Relaxed structures from a DFT study of Rh on Ga's site in GaSb (F-43m)

They can include metastable forms and reference structures, such as a clean host or a free molecule. Learned potentials proposed many of the starting structures, and made any amorphous part.

A periodic cell (Ga63RhSb64, charge +1, atomic moments summing to 0.6 μB), relaxed in r2SCAN+rVV10:
128
Lattice="-12.2093 0 12.2093 0 12.2093 12.2093 -12.2093 12.2093 0" pbc="T T T"
Ga -6.103 6.106 0.007
Ga -9.163 6.121 3.047
Ga -3.05 6.096 3.049
Ga -12.211 15.234 3.037
Ga -3.058 0.04 3.062
Ga -6.11 3.067 3.053
Ga -12.205 9.194 3.052
Ga -6.1 9.151 3.056
Sb -4.579 4.58 4.578
Sb -7.63 7.631 4.578
Sb -10.67 10.69 4.593
Sb -13.732 13.741 4.595
Ga -6.106 0.027 6.105
Ga -9.155 3.069 6.095
Ga -3.057 3.069 6.114
Ga -12.203 6.106 6.108
Ga -6.105 6.108 6.105
Ga -0.01 6.107 6.104
Ga -9.15 9.149 6.114
Ga -3.06 9.149 6.097
Ga -15.255 9.162 6.113
Ga -12.205 12.209 6.116
Ga -6.103 12.208 6.106
Ga -9.155 15.269 6.113
Sb -7.632 4.58 7.631
Sb -10.684 7.627 7.639
Sb -4.579 7.631 7.631
Sb -13.732 10.686 7.639
Sb -7.631 10.685 7.634
Sb -16.785 13.738 7.636
Sb -10.681 13.743 7.636
Sb -13.735 16.796 7.638
Ga -9.153 0.041 9.147
Ga -6.101 3.067 9.154
Ga -15.258 6.102 9.161
Ga -9.16 6.097 9.161
Ga -3.05 6.12 9.161
Ga -18.309 9.163 9.165
Ga -12.209 9.154 9.163
Ga -6.109 9.152 9.154
Ga -15.259 12.212 9.162
Ga -9.157 12.211 9.16
Ga -12.208 15.268 9.161
Ga -6.106 15.267 9.16
Ga -9.161 18.324 9.163
Sb -10.693 4.561 10.691
Sb -13.734 7.627 10.685
Sb -7.636 7.629 10.685
Sb -16.782 10.686 10.687
Sb -10.683 10.684 10.684
Sb -4.586 10.689 10.678
Sb -19.83 13.738 10.687
Sb -13.734 13.742 10.685
Sb -7.631 13.742 10.683
Sb -16.784 16.794 10.682
Sb -10.682 16.796 10.685
Sb -13.729 19.86 10.687
Rh -12.209 0.015 12.211
Ga -12.208 6.102 12.211
Ga -6.105 6.106 12.2
Ga -21.384 9.196 12.214
Ga -15.257 9.154 12.21
Ga -9.161 9.155 12.21
Ga -3.031 9.201 12.204
Ga -18.307 12.209 12.214
Ga -12.209 12.211 12.21
Ga -6.112 12.208 12.207
Ga -21.389 15.231 12.207
Ga -3.032 15.232 12.209
Ga -15.26 15.268 12.21
Ga -9.158 15.266 12.21
Ga -12.209 18.325 12.21
Sb -13.727 4.56 13.728
Sb -16.782 7.628 13.734
Sb -10.683 7.629 13.735
Sb -19.832 10.688 13.742
Sb -13.735 10.684 13.735
Sb -7.636 10.686 13.733
Sb -22.919 13.614 13.716
Sb -16.785 13.743 13.737
Sb -10.684 13.741 13.735
Sb -4.588 13.738 13.732
Sb -19.852 16.776 13.74
Sb -13.736 16.796 13.736
Sb -7.636 16.796 13.735
Sb -16.78 19.855 13.737
Sb -10.691 19.862 13.734
Sb -13.678 22.982 13.702
Ga -9.16 6.104 15.259
Ga -12.209 9.155 15.257
Ga -6.11 9.164 15.255
Ga -21.335 12.214 15.293
Ga -15.26 12.211 15.26
Ga -9.16 12.211 15.258
Ga -18.308 15.268 15.263
Ga -12.21 15.267 15.259
Ga -15.256 18.324 15.258
Sb -13.734 7.628 16.781
Sb -16.787 10.685 16.786
Sb -10.685 10.685 16.781
Sb -13.737 13.743 16.785
Sb -7.634 13.739 16.783
Sb -19.823 13.753 16.806
Sb -22.889 16.778 16.78
Sb -16.786 16.801 16.79
Sb -10.684 16.797 16.781
Sb -19.842 19.842 16.785
Sb -13.736 19.85 16.786
Sb -16.786 22.884 16.788
Ga -9.162 9.163 18.306
Ga -12.213 12.208 18.303
Ga -15.259 15.268 18.311
Ga -18.313 18.325 18.315
Sb -13.747 10.691 19.827
Sb -10.689 13.742 19.826
Sb -16.801 13.751 19.826
Sb -19.837 16.801 19.844
Sb -13.737 16.779 19.85
Sb -16.785 19.842 19.845
Sb -22.892 19.853 19.845
Sb -19.842 22.884 19.842
Ga -15.29 12.214 21.339
Ga -12.217 9.199 21.374
Ga -12.213 15.235 21.381
Sb -13.706 13.622 22.916
Sb -16.775 16.777 22.893
Sb -19.846 19.852 22.893
Sb -22.938 22.983 22.939

A periodic cell (Ga63RhSb64), relaxed in r2SCAN+rVV10 with forces of up to 0.11 eV/Å left:
128
Lattice="-12.2093 0 12.2093 0 12.2093 12.2093 -12.2093 12.2093 0" pbc="T T T"
Rh -0.038 0.012 0.033
Ga -6.109 6.109 0.001
Ga -3.042 6.079 3.042
Ga -6.099 9.146 3.048
Ga -9.149 6.1 3.051
Sb -4.575 4.57 4.575
Sb -7.629 7.628 4.578
Sb -10.685 10.683 4.573
Sb -13.73 13.723 4.563
Ga -12.201 6.103 6.106
Ga -6.101 6.099 6.103
Ga -0.001 6.108 6.109
Ga -3.047 9.147 6.098
Ga -15.264 9.155 6.108
Ga -9.157 9.152 6.106
Ga -18.315 12.207 6.107
Ga -12.21 12.208 6.102
Ga -6.105 12.2 6.105
Ga -15.254 15.249 6.096
Ga -9.156 15.265 6.108
Sb -7.629 4.574 7.63
Sb -10.681 7.624 7.635
Sb -4.576 7.629 7.63
Sb -13.734 10.68 7.631
Sb -7.629 10.681 7.632
Sb -16.784 13.73 7.627
Sb -10.682 13.733 7.629
Sb -13.734 16.782 7.626
Ga -9.16 6.088 9.164
Ga -3.051 6.099 9.151
Ga -18.318 9.159 9.159
Ga -12.211 9.151 9.159
Ga -6.101 9.153 9.161
Ga 0.001 9.186 9.184
Ga -15.261 12.205 9.157
Ga -9.157 12.21 9.158
Ga -18.31 15.255 9.152
Ga -12.208 15.261 9.156
Ga -6.108 15.265 9.157
Ga -9.162 18.323 9.162
Sb -10.685 4.556 10.686
Sb -13.732 7.62 10.684
Sb -7.633 7.625 10.682
Sb -16.786 10.679 10.684
Sb -10.682 10.678 10.683
Sb -4.568 10.685 10.687
Sb -19.842 13.734 10.679
Sb -13.734 13.732 10.681
Sb -7.628 13.733 10.684
Sb -16.787 16.786 10.682
Sb -10.682 16.786 10.683
Sb -13.735 19.84 10.683
Ga -12.208 6.087 12.21
Ga -6.105 6.102 12.204
Ga -15.259 9.15 12.206
Ga -21.397 9.189 12.207
Ga -9.158 9.151 12.212
Ga -18.316 12.208 12.206
Ga -12.209 12.206 12.209
Ga -6.101 12.207 12.21
Ga -21.365 15.247 12.221
Ga -15.261 15.258 12.209
Ga -9.156 15.261 12.209
Ga -12.208 18.314 12.209
Ga -15.254 21.364 12.218
Sb -13.725 4.548 13.728
Sb -16.779 7.619 13.734
Sb -10.683 7.62 13.733
Sb -19.842 10.683 13.737
Sb -13.734 10.676 13.735
Sb -7.63 10.68 13.735
Sb -22.928 13.669 13.663
Sb -16.788 13.731 13.734
Sb -10.681 13.732 13.734
Sb -4.56 13.722 13.728
Sb -19.836 16.788 13.741
Sb -13.733 16.783 13.733
Sb -7.624 16.782 13.734
Sb -16.791 19.832 13.742
Sb -10.682 19.841 13.735
Sb -13.678 22.915 13.681
Ga -24.394 15.231 15.243
Ga -15.243 24.388 15.244
Ga -12.205 9.149 15.259
Ga -21.373 12.211 15.254
Ga -15.259 12.207 15.26
Ga -9.156 12.205 15.262
Ga -6.093 15.249 15.253
Ga -18.311 15.26 15.262
Ga -12.207 15.259 15.26
Ga -21.364 18.312 15.265
Ga -15.26 18.308 15.259
Ga -18.317 21.363 15.264
Ga -12.215 21.364 15.258
Sb -13.734 7.619 16.779
Sb -16.787 10.68 16.787
Sb -10.684 10.68 16.786
Sb -19.84 13.74 16.788
Sb -13.734 13.732 16.787
Sb -7.625 13.731 16.783
Sb -22.888 16.786 16.789
Sb -16.79 16.787 16.789
Sb -10.681 16.786 16.787
Sb -19.843 19.839 16.793
Sb -13.742 19.832 16.792
Sb -16.79 22.884 16.79
Ga -9.159 9.158 18.317
Ga -12.207 12.209 18.316
Ga -15.261 15.261 18.309
Ga -9.149 15.256 18.309
Ga -18.316 18.313 18.315
Sb -13.738 10.684 19.842
Sb -16.789 13.743 19.838
Sb -10.677 13.733 19.84
Sb -19.844 16.794 19.844
Sb -13.741 16.789 19.835
Sb -16.794 19.84 19.841
Sb -19.849 22.891 19.848
Sb -22.895 19.857 19.854
Ga -15.254 12.214 21.37
Ga -12.216 15.249 21.361
Ga -15.265 18.315 21.364
Ga -21.386 24.408 21.386
Sb -13.662 13.672 22.923
Sb -16.789 16.788 22.888
Sb -19.856 19.858 22.896
Sb -22.984 22.994 22.979
Ga -15.24 15.233 24.394

A periodic cell (Ga63RhSb64, charge -2), relaxed in r2SCAN+rVV10 with forces of up to 0.13 eV/Å left:
128
Lattice="-12.2093 0 12.2093 0 12.2093 12.2093 -12.2093 12.2093 0" pbc="T T T"
Sb -4.578 4.577 4.576
Sb -7.636 7.633 4.577
Sb -10.689 10.685 4.561
Sb -13.747 13.751 4.568
Ga -6.105 6.103 6.104
Ga -9.165 9.169 6.099
Ga -12.215 12.219 6.085
Ga -15.263 15.255 6.112
Sb -7.638 4.577 7.634
Sb -10.686 7.633 7.628
Sb -4.577 7.633 7.634
Sb -13.738 10.69 7.625
Sb -7.626 10.687 7.631
Sb -16.806 13.742 7.638
Sb -10.683 13.737 7.624
Sb -13.741 16.794 7.633
Ga -9.164 6.107 9.165
Ga -12.217 9.161 9.154
Ga -6.091 9.172 9.17
Ga -15.274 12.211 9.154
Ga -9.154 12.217 9.157
Ga -18.353 15.241 9.183
Ga -12.207 15.265 9.153
Ga -15.258 18.323 9.177
Sb -10.688 4.576 10.682
Sb -13.74 7.633 10.684
Sb -7.626 7.634 10.686
Sb -16.806 10.692 10.685
Sb -10.682 10.684 10.684
Sb -4.542 10.691 10.687
Sb -19.908 13.725 10.696
Sb -13.739 13.737 10.681
Sb -7.619 13.735 10.685
Sb -16.803 16.787 10.683
Sb -10.681 16.791 10.683
Sb -13.727 19.865 10.686
Ga -12.215 6.099 12.214
Ga -15.276 9.162 12.205
Ga -9.148 9.164 12.217
Ga -18.356 12.213 12.211
Ga -12.21 12.213 12.21
Ga -6.07 12.22 12.214
Ga -15.273 15.262 12.212
Ga -9.149 15.265 12.207
Ga -18.312 18.321 12.225
Ga -12.21 18.326 12.211
Ga -21.449 15.221 12.261
Ga -15.186 21.433 12.253
Sb -13.745 4.584 13.747
Sb -16.804 7.64 13.737
Sb -10.682 7.633 13.736
Sb -19.902 10.693 13.725
Sb -13.738 10.682 13.736
Sb -7.615 10.694 13.734
Sb -23.085 13.699 13.692
Sb -16.804 13.732 13.734
Sb -10.678 13.737 13.737
Sb -4.545 13.747 13.74
Sb -19.854 16.779 13.726
Sb -13.738 16.789 13.734
Sb -7.629 16.795 13.738
Sb -16.761 19.863 13.721
Sb -10.691 19.866 13.73
Sb -13.615 23.043 13.662
Ga -18.345 9.182 15.245
Ga -21.445 12.265 15.212
Ga -9.172 18.326 15.248
Ga -12.252 21.407 15.227
Ga -15.222 24.379 15.233
Ga -15.264 6.118 15.257
Ga -12.206 9.159 15.268
Ga -15.268 12.214 15.263
Ga -9.15 12.208 15.267
Ga -6.099 15.25 15.251
Ga -24.397 15.291 15.284
Ga -18.324 15.272 15.265
Ga -12.213 15.262 15.266
Ga -21.356 18.317 15.263
Ga -15.264 18.326 15.261
Ga -18.291 21.374 15.26
Sb -13.738 7.636 16.796
Sb -16.796 10.683 16.788
Sb -10.683 10.687 16.795
Sb -19.853 13.729 16.772
Sb -13.737 13.734 16.795
Sb -7.629 13.739 16.794
Sb -22.882 16.81 16.803
Sb -16.788 16.793 16.785
Sb -10.683 16.791 16.791
Sb -19.827 19.848 16.772
Sb -13.732 19.848 16.781
Sb -16.779 22.911 16.781
Ga -15.252 9.176 18.329
Ga -18.313 12.223 18.315
Ga -12.212 12.211 18.338
Ga -9.176 15.247 18.328
Ga -21.358 15.267 18.309
Ga -15.268 15.271 18.32
Ga -24.414 18.314 18.313
Ga -18.312 18.322 18.312
Ga -12.221 18.317 18.313
Ga -21.349 21.365 18.309
Ga -15.266 21.373 18.301
Ga -18.308 24.411 18.308
Sb -19.833 16.785 19.836
Sb -13.732 16.784 19.844
Sb -22.876 19.819 19.812
Sb -16.78 19.847 19.834
Sb -19.829 22.898 19.826
Sb -13.729 10.687 19.878
Sb -16.771 13.731 19.854
Sb -10.693 13.733 19.875
Ga -24.364 21.342 21.347
Ga -15.195 12.266 21.431
Ga -12.253 15.237 21.408
Ga -18.304 15.269 21.363
Ga -21.356 18.313 21.359
Ga -15.266 18.315 21.357
Ga -18.318 21.365 21.353
Ga -21.395 24.351 21.373
Sb -16.787 16.796 22.893
Sb -19.828 19.832 22.886
Sb -22.94 22.889 22.893
Sb -13.634 13.688 23.039
Ga -15.237 15.263 24.38
Ga -18.312 18.314 24.406
Ga -21.388 21.366 24.354
Rh -24.336 24.39 24.358

A periodic cell (Ga63RhSb64, charge -1, atomic moments summing to 0.7 μB), relaxed in r2SCAN+rVV10:
128
Lattice="-12.2093 0 12.2093 0 12.2093 12.2093 -12.2093 12.2093 0" pbc="T T T"
Ga -6.097 6.097 0.001
Ga -6.112 9.165 3.051
Sb -4.579 4.58 4.578
Sb -7.632 7.631 4.581
Sb -10.686 10.683 4.574
Sb -13.737 13.741 4.571
Ga -6.103 -0.001 6.102
Ga -3.052 3.051 6.104
Ga -12.212 6.103 6.11
Ga -6.106 6.104 6.107
Ga 0 6.099 6.098
Ga -9.162 9.159 6.105
Ga -3.052 9.165 6.112
Ga -12.213 12.211 6.098
Ga -6.106 12.214 6.107
Sb -7.635 4.577 7.635
Sb -10.684 7.63 7.634
Sb -4.58 7.632 7.633
Sb -13.736 10.681 7.63
Sb -7.63 10.683 7.632
Sb -16.791 13.737 7.631
Sb -10.684 13.733 7.629
Sb -13.74 16.791 7.631
Ga -9.168 6.095 9.168
Ga -12.215 9.153 9.16
Ga -6.102 9.162 9.163
Ga -15.265 12.204 9.158
Ga -9.157 12.21 9.158
Ga -18.323 15.256 9.167
Ga -12.21 15.262 9.156
Ga -15.255 18.327 9.167
Sb -10.691 4.554 10.688
Sb -13.734 7.624 10.687
Sb -7.634 7.632 10.683
Sb -16.793 10.68 10.684
Sb -10.683 10.679 10.683
Sb -4.571 10.687 10.686
Sb -19.861 13.731 10.687
Sb -13.737 13.733 10.682
Sb -7.628 13.733 10.685
Sb -16.79 16.791 10.681
Sb -10.685 16.791 10.685
Sb -13.732 19.871 10.683
Ga -12.215 6.086 12.214
Ga -6.108 6.105 12.21
Ga -15.263 9.154 12.208
Ga -9.161 9.154 12.215
Ga -18.326 12.209 12.211
Ga -12.21 12.207 12.21
Ga -6.098 12.211 12.213
Ga -21.4 15.224 12.242
Ga -15.265 15.262 12.211
Ga -9.156 15.262 12.21
Ga -12.211 18.335 12.21
Ga -15.235 21.405 12.233
Rh -12.209 24.409 12.211
Sb -13.743 4.559 13.741
Sb -16.791 7.635 13.739
Sb -10.688 7.624 13.735
Sb -19.856 10.682 13.734
Sb -13.736 10.679 13.737
Sb -7.63 10.681 13.736
Sb -22.968 13.645 13.685
Sb -16.791 13.732 13.736
Sb -10.682 13.733 13.738
Sb -4.573 13.74 13.736
Sb -19.846 16.78 13.734
Sb -13.733 16.791 13.734
Sb -7.632 16.79 13.74
Sb -16.781 19.844 13.731
Sb -10.683 19.87 13.731
Sb -13.679 22.988 13.68
Ga -21.384 12.226 15.249
Ga -24.392 15.234 15.239
Ga -12.236 21.402 15.237
Ga -15.259 6.106 15.258
Ga -12.208 9.154 15.264
Ga -15.264 12.207 15.265
Ga -9.157 12.204 15.264
Ga -18.32 15.26 15.268
Ga -12.211 15.261 15.266
Ga -6.106 15.26 15.26
Ga -21.367 18.305 15.259
Ga -15.265 18.315 15.266
Ga -9.167 18.326 15.255
Ga -18.313 21.358 15.259
Ga -15.253 24.408 15.251
Sb -13.739 7.634 16.792
Sb -16.791 10.682 16.792
Sb -10.683 10.68 16.793
Sb -19.841 13.729 16.787
Sb -13.735 13.732 16.792
Sb -7.632 13.736 16.79
Sb -22.895 16.779 16.781
Sb -16.787 16.781 16.789
Sb -10.682 16.79 16.79
Sb -19.839 19.83 16.783
Sb -13.731 19.841 16.784
Sb -16.787 22.886 16.787
Ga -12.212 12.208 18.326
Ga -21.362 15.256 18.307
Ga -15.265 15.26 18.322
Ga -9.167 15.256 18.322
Ga -18.314 18.305 18.314
Ga -21.363 21.354 18.31
Ga -15.259 21.357 18.313
Sb -16.785 13.728 19.842
Sb -19.837 16.775 19.838
Sb -13.733 16.778 19.848
Sb -22.893 19.833 19.835
Sb -16.782 19.83 19.84
Sb -19.837 22.885 19.837
Sb -13.735 10.682 19.855
Sb -10.687 13.731 19.859
Ga -15.247 12.227 21.383
Ga -12.244 15.22 21.399
Ga -18.305 15.255 21.364
Ga -21.36 18.308 21.359
Ga -15.258 18.305 21.367
Ga -24.382 21.39 21.381
Ga -18.31 21.353 21.362
Ga -21.379 24.388 21.379
Sb -16.781 16.78 22.894
Sb -19.833 19.83 22.891
Sb -13.685 13.643 22.97
Sb -22.952 22.959 22.952
Ga -15.241 15.233 24.391
Ga -21.379 21.388 24.379

A periodic cell (Ga26RhSb27, charge +1, net moment 1 μB), relaxed in HSE06:
54
Lattice="9.157 0 -9.157 0 9.157 -9.157 9.157 9.157 0" pbc="T T T"
Sb 10.65 10.553 -16.808
Sb 13.732 13.727 -16.789
Sb 16.81 16.856 -16.814
Ga 9.181 6.143 -15.253
Ga 9.156 12.18 -15.27
Ga 12.234 9.163 -15.232
Sb 10.698 7.641 -13.712
Sb 7.64 10.692 -13.703
Sb 13.735 10.714 -13.734
Sb 10.684 13.729 -13.74
Sb 16.789 13.727 -13.731
Sb 13.736 16.763 -13.734
Ga 6.116 6.099 -12.193
Ga 9.162 9.151 -12.19
Ga 12.199 12.213 -12.199
Sb 10.68 4.558 -10.672
Sb 7.638 7.625 -10.673
Sb 13.722 7.638 -10.693
Sb 16.816 10.54 -10.665
Sb 4.602 10.69 -10.672
Sb 10.679 10.69 -10.674
Sb 13.739 13.725 -10.679
Sb 7.64 13.76 -10.676
Sb 10.646 16.855 -10.673
Ga 9.157 6.089 -9.156
Ga 15.263 6.137 -9.172
Ga 12.197 9.149 -9.161
Ga 6.117 9.15 -9.152
Ga 3.035 12.176 -9.157
Ga 9.156 12.22 -9.158
Rh 9.156 18.291 -9.16
Ga 6.127 3.021 -9.136
Ga 3.047 6.147 -9.132
Sb 7.642 4.558 -7.631
Sb 4.592 7.642 -7.617
Sb 10.675 7.624 -7.639
Sb 7.635 10.691 -7.639
Sb 13.708 10.687 -7.638
Sb 10.672 13.757 -7.639
Ga 6.09 0.074 -6.081
Ga 3.048 3.088 -6.113
Ga 6.105 6.089 -6.109
Ga 12.2 6.099 -6.118
Ga 9.151 9.151 -6.122
Ga 6.115 12.213 -6.114
Sb 4.579 4.58 -4.577
Sb 7.619 7.636 -4.6
Sb 10.676 10.689 -4.612
Ga 3.071 0.074 -3.072
Ga 9.141 6.131 -3.065
Ga 6.075 9.152 -3.086
Ga 0.019 3.024 -3.038
Ga 6.111 3.084 -3.039
Ga 3.053 6.089 -3.045

A periodic cell (Ga26RhSb27), relaxed in HSE06:
54
Lattice="9.157 0 -9.157 0 9.157 -9.157 9.157 9.157 0" pbc="T T T"
Ga 12.199 12.139 -18.251
Sb 16.908 16.961 -16.91
Sb 13.747 13.761 -16.799
Sb 10.764 10.475 -16.69
Ga 9.152 6.188 -15.296
Ga 9.225 12.145 -15.259
Ga 15.273 12.237 -15.275
Ga 12.216 15.267 -15.256
Sb 10.703 7.609 -13.698
Sb 7.652 10.693 -13.704
Sb 13.728 10.744 -13.741
Sb 10.677 13.765 -13.719
Sb 16.799 13.758 -13.746
Sb 13.737 16.811 -13.733
Ga 6.102 6.109 -12.209
Ga 9.169 9.142 -12.189
Ga 6.125 12.233 -12.186
Ga 12.197 12.237 -12.194
Sb 16.699 10.444 -10.786
Sb 10.662 4.478 -10.661
Sb 7.647 7.606 -10.669
Sb 13.695 7.605 -10.703
Sb 4.607 10.69 -10.659
Sb 10.676 10.701 -10.675
Sb 7.637 13.785 -10.678
Sb 13.728 13.755 -10.667
Sb 10.557 16.96 -10.566
Rh 9.154 0.252 -9.16
Ga 9.158 6.042 -9.154
Ga 3.012 6.188 -9.155
Ga 12.189 9.139 -9.167
Ga 15.281 12.13 -9.205
Ga 9.154 12.24 -9.158
Ga 15.3 6.189 -9.148
Ga 6.126 9.139 -9.146
Sb 7.656 4.477 -7.646
Sb 4.617 7.608 -7.611
Sb 10.669 7.606 -7.642
Sb 7.636 10.7 -7.637
Sb 13.706 10.685 -7.649
Sb 10.675 13.777 -7.635
Ga 6.128 0.072 -6.12
Ga 6.134 6.026 -6.133
Ga 9.145 9.14 -6.123
Ga 12.193 12.233 -6.121
Ga 3.157 9.103 -6.001
Sb 4.58 4.557 -4.577
Sb 7.609 7.607 -4.615
Sb 10.665 10.687 -4.609
Ga 5.982 9.096 -3.172
Ga 3.035 0.071 -3.029
Ga 3.022 6.026 -3.024
Ga 9.17 6.188 -3.019
Ga 9.104 12.137 -3.043

A periodic cell (Ga26RhSb27, charge -1, net moment 1 μB), relaxed in HSE06:
54
Lattice="9.157 0 -9.157 0 9.157 -9.157 9.157 9.157 0" pbc="T T T"
Ga 15.298 15.303 -18.29
Ga 12.194 12.168 -18.232
Sb 16.938 16.868 -16.928
Sb 13.739 13.762 -16.788
Sb 10.708 10.562 -16.735
Ga 9.229 12.177 -15.256
Ga 15.253 12.227 -15.256
Ga 18.297 15.3 -15.287
Ga 12.249 9.155 -15.21
Ga 12.221 15.274 -15.245
Sb 10.696 7.611 -13.722
Sb 7.652 10.688 -13.726
Sb 13.729 10.702 -13.735
Sb 10.682 13.762 -13.721
Sb 16.783 13.761 -13.738
Sb 13.733 16.841 -13.73
Ga 15.208 9.154 -12.257
Ga 12.185 6.059 -12.18
Ga 9.168 9.14 -12.199
Ga 6.107 12.199 -12.193
Ga 12.212 12.226 -12.207
Ga 18.241 12.173 -12.198
Ga 9.174 15.299 -12.176
Ga 15.245 15.276 -12.213
Sb 10.669 4.502 -10.666
Sb 7.639 7.614 -10.668
Sb 13.729 7.61 -10.693
Sb 16.758 10.54 -10.724
Sb 4.573 10.684 -10.651
Sb 10.683 10.693 -10.678
Sb 7.624 13.749 -10.685
Sb 13.726 13.759 -10.671
Sb 10.52 16.869 -10.538
Ga 9.155 6.051 -9.151
Ga 12.205 9.137 -9.164
Ga 9.154 12.225 -9.152
Ga 15.277 12.163 -9.22
Ga 12.164 15.307 -9.164
Rh 9.156 0.168 -9.149
Ga 6.105 9.139 -9.14
Sb 13.734 10.682 -7.65
Sb 7.641 4.504 -7.636
Sb 4.58 7.613 -7.611
Sb 10.67 7.614 -7.635
Sb 7.626 10.691 -7.624
Sb 10.687 13.743 -7.617
Ga 6.173 0.025 -6.163
Ga 6.123 6.059 -6.123
Ga 9.142 9.138 -6.101
Ga 12.206 12.198 -6.104
Sb 4.577 4.563 -4.571
Sb 7.61 7.61 -4.58
Sb 10.657 10.687 -4.576
Ga 2.981 0.025 -2.981

A periodic cell (Ga26RhSb27, charge -2), relaxed in HSE06:
54
Lattice="9.157 0 -9.157 0 9.157 -9.157 9.157 9.157 0" pbc="T T T"
Ga 12.166 12.2 -18.238
Sb 16.983 16.785 -16.955
Sb 10.601 10.62 -16.837
Sb 13.722 13.761 -16.792
Ga 15.376 18.297 -15.378
Ga 12.164 9.238 -15.294
Ga 9.224 12.217 -15.286
Ga 15.227 12.219 -15.253
Ga 12.229 15.289 -15.247
Sb 10.691 7.631 -13.768
Sb 7.647 10.697 -13.768
Sb 13.722 10.667 -13.747
Sb 10.691 13.76 -13.747
Sb 16.753 13.771 -13.745
Sb 13.725 16.886 -13.744
Ga 12.202 6.122 -12.196
Ga 9.163 9.153 -12.233
Ga 15.284 9.236 -12.198
Ga 12.225 12.219 -12.235
Ga 18.23 12.236 -12.207
Ga 9.174 15.257 -12.196
Ga 15.227 15.303 -12.234
Sb 10.679 4.562 -10.688
Sb 7.623 7.647 -10.684
Sb 13.777 7.634 -10.694
Sb 16.84 10.638 -10.67
Sb 4.532 10.692 -10.666
Sb 10.691 10.689 -10.695
Sb 7.609 13.721 -10.705
Sb 13.723 13.773 -10.699
Sb 10.473 16.795 -10.525
Rh 9.132 0.075 -9.173
Ga 9.152 6.093 -9.162
Ga 12.233 9.151 -9.171
Ga 9.155 12.215 -9.159
Ga 15.286 12.216 -9.249
Ga 12.156 15.278 -9.189
Ga 6.073 9.155 -9.148
Ga 6.143 15.27 -9.129
Sb 13.774 10.697 -7.664
Sb 7.622 4.563 -7.637
Sb 4.529 7.635 -7.627
Sb 10.679 7.642 -7.639
Sb 7.615 10.69 -7.627
Sb 10.699 13.719 -7.614
Ga 6.106 6.123 -6.122
Ga 9.144 9.153 -6.089
Ga 12.224 12.177 -6.1
Ga 9.134 15.257 -6.125
Sb 4.575 4.588 -4.582
Sb 7.616 7.632 -4.553
Sb 10.651 10.705 -4.555
Ga 6.085 3.022 -3.062
Ga 12.081 9.144 -2.951

A periodic cell (Ga26RhSb27, charge +2), relaxed in HSE06:
54
Lattice="9.157 0 -9.157 0 9.157 -9.157 9.157 9.157 0" pbc="T T T"
Sb 10.548 10.588 -16.894
Sb 13.721 13.709 -16.786
Sb 16.784 16.826 -16.751
Ga 12.185 9.169 -15.272
Sb 10.692 13.702 -13.757
Sb 10.689 7.651 -13.71
Sb 7.625 10.686 -13.687
Sb 13.734 10.706 -13.736
Sb 16.778 13.709 -13.72
Sb 13.735 16.734 -13.737
Ga 6.123 6.098 -12.185
Ga 9.158 9.155 -12.181
Ga 12.197 12.2 -12.195
Sb 10.689 4.608 -10.682
Sb 7.631 7.632 -10.671
Sb 13.741 7.653 -10.683
Sb 4.599 10.682 -10.675
Sb 10.681 10.684 -10.671
Sb 7.648 13.746 -10.671
Sb 13.747 13.711 -10.687
Sb 10.694 16.821 -10.719
Sb 16.91 10.606 -10.586
Ga 9.156 6.115 -9.154
Ga 6.114 9.155 -9.15
Ga 12.202 9.153 -9.159
Ga 9.157 12.205 -9.157
Rh 9.15 18.167 -9.169
Ga 6.127 3.045 -9.101
Ga 3.061 6.119 -9.121
Sb 7.625 4.607 -7.626
Sb 10.682 7.632 -7.64
Sb 4.577 7.654 -7.627
Sb 7.635 10.685 -7.64
Sb 13.714 10.682 -7.636
Sb 10.668 13.741 -7.642
Ga 6.069 0.076 -6.056
Ga 9.086 3.046 -6.107
Ga 3.058 3.09 -6.118
Ga 0.044 6.113 -6.072
Ga 6.081 6.121 -6.091
Ga 12.191 6.094 -6.128
Ga 9.156 9.154 -6.127
Ga 6.115 12.202 -6.118
Sb 4.579 4.581 -4.576
Sb 7.628 7.649 -4.597
Sb 10.688 10.686 -4.623
Ga 3.092 0.076 -3.097
Ga 0.074 3.056 -3.051
Ga 3.08 6.12 -3.056
Ga 9.124 6.109 -3.083
Ga 6.101 3.091 -3.032
Ga 6.128 9.169 -3.04
Ga 3.025 3.037 -0.048
Ga 6.102 6.119 -0.027

A periodic cell (Ga26RhSb27, charge -4), relaxed in HSE06:
54
Lattice="9.157 0 -9.157 0 9.157 -9.157 9.157 9.157 0" pbc="T T T"
Ga 12.146 12.124 -18.24
Ga 15.296 15.306 -18.197
Sb 10.536 10.539 -16.933
Sb 16.826 16.936 -16.852
Sb 13.705 13.697 -16.825
Ga 12.136 9.243 -15.338
Ga 9.225 12.117 -15.324
Ga 12.19 15.185 -15.275
Ga 18.179 15.31 -15.322
Ga 15.236 18.22 -15.251
Ga 15.214 12.206 -15.233
Sb 10.664 7.625 -13.794
Sb 7.599 10.684 -13.758
Sb 10.64 13.694 -13.766
Sb 13.723 10.618 -13.749
Sb 16.804 13.705 -13.728
Sb 13.721 16.705 -13.733
Ga 12.238 12.207 -12.26
Ga 12.185 6.136 -12.2
Ga 9.156 9.152 -12.241
Ga 15.311 9.24 -12.16
Ga 18.226 12.128 -12.174
Ga 6.132 12.239 -12.181
Ga 15.27 15.196 -12.207
Ga 9.272 15.305 -12.171
Ga 12.206 18.226 -12.216
Sb 10.684 4.529 -10.703
Sb 7.628 7.618 -10.687
Sb 13.774 7.626 -10.68
Sb 4.556 10.689 -10.709
Sb 10.685 10.693 -10.696
Sb 13.742 13.711 -10.672
Sb 7.638 13.821 -10.673
Sb 16.896 10.556 -10.572
Sb 10.596 16.942 -10.633
Ga 12.148 15.316 -9.297
Ga 9.154 6.049 -9.162
Ga 6.076 9.153 -9.159
Ga 12.232 9.154 -9.162
Ga 15.3 12.139 -9.249
Ga 9.155 12.246 -9.161
Rh 9.126 18.256 -9.168
Sb 4.523 7.625 -7.652
Sb 10.666 13.827 -7.652
Sb 7.614 4.531 -7.629
Sb 10.68 7.615 -7.636
Sb 7.622 10.693 -7.629
Sb 13.75 10.694 -7.616
Ga 6.116 6.138 -6.129
Ga 9.155 9.152 -6.082
Ga 12.178 12.245 -6.144
Sb 4.576 4.602 -4.583
Sb 10.705 10.694 -4.569
Sb 7.636 7.627 -4.539
